CsBiGeS4 (space group P2_1/c) / r2SCAN+D4 / lattice constant a 6.580 Å / lattice constant b 6.889 Å / lattice constant c 19.132 Å / cell angle β 111.54 degrees
hcp thulium (space group P6_3/mmc) / revPBE+D3 / lattice constant a 3.513 Å / lattice constant c 5.456 Å; vs expt.: a = 3.54, c = 5.56 Å (hexagonal)
Rb4Ge(P2Se6)2 (space group Pca2_1) / vdW-DF2 / lattice constant a 14.672 Å / lattice constant b 7.513 Å / lattice constant c 25.267 Å; vs expt.: a = 14.188, b = 7.357, c = 24.291 Å (293 K, diffraction, on the paper's own axes)
Sc5Ga3 (space group P6_3/mcm) / HSE06+D3 / lattice constant a 7.955 Å / lattice constant c 5.826 Å; vs expt.: a = 8.067, c = 6.036 Å (Si3Mn5 type)
La4FeSb2S10 (space group Pbcm) / PBE+U / lattice constant a 15.114 Å / lattice constant b 7.692 Å / lattice constant c 13.408 Å; vs expt.: a = 15.066, b = 7.59, c = 13.341 Å (293 K, diffraction, on the paper's own axes)
orthorhombic ruthenium sesquisilicide / revTPSS / lattice constant a 10.995 Å / lattice constant b 8.955 Å / lattice constant c 5.509 Å; vs expt.: a = 10.991, b = 8.905, c = 5.495 Å (diffraction, on the paper's own axes)
ottemannite tin sesquisulfide / vdW-DF2 / lattice constant a 9.474 Å / lattice constant b 3.943 Å / lattice constant c 14.611 Å; vs expt.: a = 8.878, b = 3.751, c = 14.02 Å (diffraction, on the paper's own axes)
beta-magnesium molybdate (space group C2/m) / r2SCAN meta-GGA / lattice constant a 10.279 Å / lattice constant b 9.264 Å / lattice constant c 7.036 Å / cell angle β 107.17 degrees
orthorhombic lead hafnate (space group Pbam) / PBE0 / lattice constant a 5.883 Å / lattice constant b 11.737 Å / lattice constant c 8.193 Å; vs expt.: a = 5.858, b = 11.722, c = 8.225 Å (diffraction, on the paper's own axes)
BaHgSe2 (space group Pmc2_1) / LAK / lattice constant a 4.458 Å / lattice constant b 15.359 Å / lattice constant c 7.815 Å; vs expt.: a = 4.358, b = 14.881, c = 7.59 Å (153 K, diffraction, on the paper's own axes)
Rb3Sb2Br9 (space group P-3m1) / AM05 / lattice constant a 7.981 Å / lattice constant c 9.740 Å; vs expt.: a = 7.939, c = 9.718 Å (diffraction)
Ti3O5(OH)2 (hydrogen trititanate) (space group C2/m) / RPBE / lattice constant a 17.075 Å / lattice constant b 3.786 Å / lattice constant c 9.694 Å / cell angle β 99.31 degrees
LiNO3 (lithium nitrate) (space group R-3c) / r2SCANh / lattice constant a 4.660 Å / lattice constant c 14.952 Å; vs expt.: a = 4.68, c = 15.23 Å (G0_1 type)
CuAl2-type Zr2Ni / optB88-vdW / lattice constant a 6.482 Å / lattice constant c 5.214 Å; vs expt.: a = 6.509, c = 5.259 Å (303 K, powder XRD)
chalcopyrite lithium indium telluride (space group I-42d) / vdW-DF2 / lattice constant a 6.630 Å / lattice constant c 13.180 Å; vs expt.: a = 6.419, c = 12.486 Å (tetragonal)
β-triniobium octabromide / AM05 (remark: it relaxed far from the starting structure) / lattice constant a 7.059 Å / lattice constant c 48.740 Å; vs expt.: a = 7.08, c = 38.975 Å (β)
wurtzite indium nitride (space group P6_3mc) / revPBE / lattice constant a 3.602 Å / lattice constant c 5.822 Å; vs expt.: a = 3.544 Å
magnetoplumbite-type barium hexaferrite / DFT-LDA / lattice constant a 5.490 Å / lattice constant c 21.926 Å; vs expt.: a = 5.9, c = 23.2 Å (magnetoplumbite, M, 298 K)
inverse spinel iron orthotitanate (space group Imma) / r2SCAN0 / lattice constant a 5.831 Å / lattice constant b 5.930 Å / lattice constant c 8.871 Å
LaAgSb2 (space group P4/nmm) / GGA-PBEsol / lattice constant a 4.379 Å / lattice constant c 10.650 Å; vs expt.: a = 4.394, c = 10.868 Å (tetragonal layered, single crystal, 240 K, single-crystal X-ray diffraction)
CsNbB2O6 (space group Pmn2_1) / optB86b-vdW / lattice constant a 7.592 Å / lattice constant b 3.976 Å / lattice constant c 9.721 Å; vs expt.: a = 7.527, b = 3.988, c = 9.717 Å (diffraction, on the paper's own axes)
alpha-VIr (space group Cmmm) / RPBE / lattice constant a 5.846 Å / lattice constant b 6.791 Å / lattice constant c 2.829 Å; vs expt.: a = 5.791, b = 6.756, c = 2.796 Å (diffraction, on the paper's own axes)
delafossite AgInO2 (space group R-3m) / MS2 / lattice constant a 3.279 Å / lattice constant c 18.930 Å; vs expt.: a = 3.276, c = 18.875 Å (3-layer polytype, powder X-ray diffraction)
Na3MoO4Cl (space group P4/nmm) / BEEF-vdW / lattice constant a 7.608 Å / lattice constant c 5.417 Å; vs expt.: a = 7.494, c = 5.341 Å (296 K, diffraction)
BaMgF4 (barium magnesium fluoride) (space group Cmc2_1) / vdW-DF3-opt2 / lattice constant a 4.127 Å / lattice constant b 14.525 Å / lattice constant c 5.832 Å; vs expt.: a = 4.127, b = 14.514, c = 5.82 Å (250 K, diffraction, on the paper's own axes)
rock-salt RbCl (space group Fm-3m) / MS2 / lattice constant a 6.593 Å; vs expt.: a = 6.57 Å (NaCl structure)
Fe2GeO4 (iron orthogermanate) (space group Fd-3m) / RPBE / lattice constant a 8.538 Å; vs expt.: a = 8.409 Å (spinel, natural brunogeierite)
LaNi12B6 (space group Cmc2_1) / revTPSS / lattice constant a 9.485 Å / lattice constant b 7.317 Å / lattice constant c 10.947 Å; vs expt.: a = 9.598, b = 7.414, c = 11.075 Å (diffraction, on the paper's own axes)
Mn3Ta2O8 (space group I4_1/a) / HSEsol / lattice constant a 11.165 Å / lattice constant c 9.743 Å; vs expt.: a = 11.273 Å (tetragonal anion-deficient fluorite-related, 300 K, powder neutron diffraction)
galena (lead sulfide) (space group Fm-3m) / r2SCANh / lattice constant a 5.964 Å; vs expt.: a = 5.929 Å (cubic)
dolomite (calcium magnesium carbonate) / GGA-PBEsol / lattice constant a 4.812 Å / lattice constant c 15.891 Å; vs expt.: a = 4.799, c = 15.986 Å (dolomite, partly cation-disordered by heat treatment at 1200 C)
orthorhombic Fe7C3 (space group Pnma) / r2SCAN0 (remark: it relaxed far from the starting structure) / lattice constant a 4.669 Å / lattice constant b 7.065 Å / lattice constant c 12.579 Å; vs expt.: a = 4.537, b = 6.892, c = 11.913 Å (diffraction, on the paper's own axes)